DFT results

Crystal; Space group; Case; Method; Result; experiment
monoclinic Pd₂GeBi; Cm, no. 8; [100] axis strained uniaxially by +0.5%; GGA-PBE; "lattice parameter a 7.088 Å; cell length b 8.501 Å; cell parameter along the c axis 5.421 Å; mass density 10.56 g/cm³; mean nearest-neighbor separation 2.714 Å; min. Ge–1NN distance 2.632 Å"; -
Li4YTaO6; C2; +0.8% uniaxial strain along [100]; GGA-PBEsol; "lattice parameter a 5.327 Å; cell length b 9.137 Å; cell parameter along the c axis 5.383 Å; mass density 5.351 g/cm³; mean nearest-neighbor separation 2.043 Å; min. O–1NN distance 1.985 Å"; -
orthorhombic PbGeSSe; Pmc2₁, no. 26; under biaxial strain of -0.5% in the (010) plane; GGA-PBEsol; "lattice parameter a 3.997 Å; cell length b 4.188 Å; cell parameter along the c axis 11.17 Å; mass density 6.943 g/cm³; mean nearest-neighbor separation 2.528 Å; min. Pb–1NN distance 2.833 Å"; -
hexagonal ReMoS₄; P-6m2, no. 187; at 2 GPa; PBE+D3(BJ); "lattice parameter a 3.115 Å; cell parameter along the c axis 11.73 Å; mass density 6.911 g/cm³; mean nearest-neighbor separation 2.393 Å; min. Mo–1NN distance 2.391 Å; longest Mo bond length in the first coordination shell 2.391 Å"; -
trigonal ZrHf₅N₆; P-3m1, no. 164; -; GGA-PBE; "lattice parameter a 3.214 Å; cell parameter along the c axis 15.75 Å; mass density 12.58 g/cm³; mean nearest-neighbor separation 2.262 Å"; -
monoclinic lithium tellurite (Li₂TeO₃); Cc, no. 9; under biaxial strain of -0.5% in the (100) plane; DFT-LDA; "lattice parameter a 5.415 Å; cell length b 9.205 Å; cell parameter along the c axis 6.077 Å; mass density 4.500 g/cm³; mean nearest-neighbor separation 1.908 Å; min. O–1NN distance 1.884 Å"; -
monoclinic GeSi₂N₄; P2₁/m, no. 11; under biaxial strain of -2.4% in the (001) plane; GGA-PBEsol; "lattice parameter a 7.579 Å; cell length b 2.904 Å; cell parameter along the c axis 7.874 Å; mass density 4.036 g/cm³; mean nearest-neighbor separation 1.741 Å; min. Si–1NN distance 1.725 Å"; -
monoclinic InScY₂N₄; Cm, no. 8; -; r²SCAN; "lattice parameter a 11.09 Å; cell length b 3.362 Å; cell parameter along the c axis 5.815 Å; mass density 6.108 g/cm³; mean nearest-neighbor separation 2.312 Å; β (conventional cell) 99.31 °"; -
AlNi; R-3m; -; GGA-PBEsol; "lattice parameter a 2.701 Å; cell parameter along the c axis 11.58 Å; mass density 5.832 g/cm³; mean nearest-neighbor separation 2.482 Å; min. Al–1NN distance 2.482 Å; longest Al bond length in the first coordination shell 2.701 Å"; AlNi (Pm-3m): density = 5.86 g/cm³
monoclinic NiPdPtCo; Pm, no. 6; under biaxial strain of -0.5% in the (001) plane; GGA-PBEsol; "lattice parameter a 5.294 Å; cell length b 2.646 Å; cell parameter along the c axis 7.723 Å; mass density 13.69 g/cm³; mean nearest-neighbor separation 2.586 Å; min. Ni–1NN distance 2.575 Å"; -
Mo2Co; Fm-3m; at 6 GPa; GGA-PBEsol; "lattice parameter a 5.617 Å; mass density 9.402 g/cm³; mean nearest-neighbor separation 2.432 Å; min. Co–1NN distance 2.432 Å; longest Co bond length in the first coordination shell 2.432 Å; volume strain εV -2.451 %"; -
Ga7AlP8; P3m1; -; GGA-PBEsol; "lattice parameter a 3.835 Å; cell parameter along the c axis 25.28 Å; mass density 3.935 g/cm³; mean nearest-neighbor separation 2.353 Å; min. P–1NN distance 2.352 Å; longest P bond length in the first coordination shell 2.374 Å"; -
hexagonal AlHf₄N₃; P6₃/mmc, no. 194; under biaxial strain of -0.5% in the (0001) plane; GGA-PBEsol; "lattice parameter a 3.149 Å; cell parameter along the c axis 24.69 Å; mass density 12.26 g/cm³; mean nearest-neighbor separation 2.309 Å; min. Hf–1NN distance 2.210 Å; longest Hf bond length in the first coordination shell 2.262 Å"; -
orthorhombic SnGeO₄; Pnc2, no. 30; -; GGA-PBEsol; "lattice parameter a 5.016 Å; cell length b 4.567 Å; cell parameter along the c axis 5.551 Å; mass density 6.669 g/cm³; mean nearest-neighbor separation 1.898 Å"; -
tetragonal KCsH₂F₄; I422, no. 97; under biaxial strain of +0.8% in the (001) plane; GGA-PBEsol; "lattice parameter a 5.973 Å; cell parameter along the c axis 7.281 Å; mass density 3.197 g/cm³; mean nearest-neighbor separation 1.599 Å; min. Cs–1NN distance 2.949 Å; longest Cs bond length in the first coordination shell 2.949 Å"; -
monoclinic V₂LiNaO₆; C2/c, no. 15; under biaxial strain of -2% in the (001) plane; GGA-PBEsol; "lattice parameter a 9.807 Å; cell length b 9.840 Å; cell parameter along the c axis 5.821 Å; mass density 2.897 g/cm³; mean nearest-neighbor separation 1.777 Å; min. V–1NN distance 1.648 Å"; V2LiNaO6 (C2/c): a = 10.184, b = 9.067, c = 5.832 Å (X-ray diffraction, on the paper's own axes)